Simulation summary

Calculations on SnGeSeTe in Amm2 (-1.5% biaxial strain in the (001) plane) with GGA-PBE (remark: doubtful: the gap is so narrow that the bands may be crossed or inverted) yield a calculated minimum direct band gap of 0.088 eV. With rev-vdW-DF2, we obtain for Ge2 Sb1 Sc1 Se5 in #156 an electron band mass of 0.58 m₀. Calculations on cesium tin chloride (CsSnCl3) in #221 (at the lattice parameters of CsGeCl3) with RPBE yield a hole effective mass (harmonic mean over directions) of 0.058 m₀, a modulus of rigidity (Hill average) of 12.69 GPa, a modulus of elasticity (Hill average) of 34.06 GPa, a C11 of 76.15 GPa and a C12 of 15.80 GPa. When unstrained IrMn (P4/mmm) is measured, the volume is 13.53 Å³/atom (diffraction). Calculations on L10 IrMn (+2.4% isotropic strain within the (110) plane) with GGA-PBE yield an atomic volume of 13.7 Å^3/atom. With GGA-PBE, we obtain for Co2GaAl in P4/mmm (+3% uniaxial strain along [110]) a lowest zone-centre optic mode frequency (negative when imaginary) of 167.2 cm-1. With GGA-PBE, we obtain for YScGaN3 in P3m1 (remark: without LO-TO splitting) a top zone-centre optical mode of 597 cm-1. Calculations on chalcopyrite LiGaTe2 in I-42d with PET-OMat-S+D3(BJ) (machine-learned potential) yield an atomic volume of 29.0 Å^3/atom. With MEAM (force field), we obtain for Co1 Fe1 Ni6 in #225 (remark: without LO-TO splitting) a top zone-centre optical mode of 305 cm-1. Calculations on S2 Se1 Sn4 Te1 in #6 (+1% biaxial strain parallel to (100), zero out-of-plane strain) with PBE0@PBE yield a calculated minimum direct band gap of 1.815 eV. Calculations on Sc4InN5 in R-3m with GGA-PBEsol yield a static relative permittivity of 49.2. With GGA-PBE, we obtain for N2 Rb1 Sc1 Zn1 in #115 a static relative permittivity of 11.1. With SevenNet-0 (machine-learned potential), we obtain for Si3 Sn2 in #8 (+1% isotropic strain within the (001) plane) a lowest zone-centre optic mode frequency (negative when imaginary) of 48.39 cm-1. Calculations on GeSi3O8 in P321 with TPSS (remark: doubtful: it includes the strain energy of another functional's geometry) yield an E − E(P3 ordering) of 0.188 meV/atom. With DFT-LDA, we obtain for Nb1 O6 Sr2 W1 in #83 (at p = 12 GPa) an electronic density of states near the Fermi level (within about 0.2 eV) of 0.218 states/eV per atom. Calculations on Y2Fe12P7 in P-3 with GGA-PBE yield a calculated k-mesh bandgap (can be wider than the actual bandgap, values under 0.1 eV given as 0) of 0.00 eV. Calculations on Ag1 Cl1 I1 Na1 in #160 (at p = 2 GPa) with LAK yield a calculated band gap of 2.65 eV. With GGA-PBEsol, we obtain for Nb1 O5 Ta1 in #63 (at p = 2 GPa) (remark: doubtful: this method may have relaxed the cell to another structure than the given one) an atomic volume of 18.3 Å^3/atom. As measured, unstrained Fe0.5Co0.5 (alloy) has an ordered moment of 2.9 μB (for Fe, neutron diffraction). Calculations on Co1 Fe1 in #8 (uniaxial strain ε = +1.6% along [100]) with DFT-LDA yield an electronic density of states near the Fermi level (within about 0.2 eV) of 0.773 states/eV per atom, a degree of spin polarisation around EF of -63.38 % and a largest on-site spin moment of 2.718 Bohr magnetons. With PBE+D4, we obtain for Mg3 O5 Zn2 in #12 (+0.8% isotropic strain within the (001) plane) (remark: doubtful) a hole effective mass (harmonic mean over directions) of 0.977 m₀. As measured, MgSe (Fm-3m) has a bulk modulus of 62.8 GPa (powder, energy-dispersive X-ray diffraction under pressure). With GGA-PBE, we obtain for B4 magnesium selenide a bulk elastic modulus of 45 GPa. With GGA-PBE, we obtain for NbP in I41md (+1.5% biaxial strain in the (100) plane, other dimensions held) an E_strain of 9.199 meV/atom and an average in-plane normal stress (+ tensile, − compressive) of 5.872 GPa. With r2SCAN+rVV10, we obtain for Hf2 O9 Pb3 Sn1 in #99 a hole effective mass (harmonic mean over directions) of 0.746 m₀. With PET-MAD-S 1.6 (machine-learned potential), we obtain for C5 Nb1 Ta3 W1 in #44 an atomic volume of 11.0 Å^3/atom. Calculations on a nanosheet of Br1 Ni1 S1 (ε = +6% along the shortest lattice translation, zero transverse strain) with PET-OMat-S (machine-learned potential) yield an E_strain of 23.04 meV/atom and a 2D uniaxial stress σ (positive in tension) of 4.466 N/m. Calculations on Pb4 S3 Se1 in #166 (-3% isotropic strain within the (0001) plane) with MACE-MPA-0 (machine-learned potential) yield an atomic volume of 27.2 Å^3/atom. Calculations on Fe2CoPt5Ni2 in P4mm (+0.5% biaxial strain in the (100) plane) with EAM (force field) yield an atomic volume of 12.8 Å^3/atom. Calculations on tin selenide (SnSe) in #63 (uniaxial strain ε = -1.5% along [100]) with rVV10 yield a lowest zone-centre optic mode frequency (negative when imaginary) of -59.32 cm-1. Experiment gives Ge (Fd-3m) a = 5.66 Å (diamond) and a density of 5.32 g/cm³ (diamond, 298 K). Calculations on diamond-cubic germanium with GGA-PBEsol yield a lattice parameter along the a axis of 5.676 angstrom, a crystal density of 5.277 g/cm³ and a mean nearest-neighbour distance of 2.458 angstrom. Calculations on Ge1 Sn2 Te3 in #164 (+1.6% isotropic strain within the (10-10) plane) with B3LYP yield a calculated band gap of 0.00 eV. Calculations on Hg4 S1 Se3 in #215 with Stillinger-Weber (force field) yield an atomic volume of 27.4 Å^3/atom. Calculations on a nanosheet of Bi3 Sb1 Se6 with DFT-LDA (remark: doubtful) yield a hole effective mass (harmonic mean over directions) of 0.726 m₀. Calculations on Mn2 S1 Te1 in #166 with MACE-MPA-0 (machine-learned potential) yield an atomic volume of 19.9 Å^3/atom.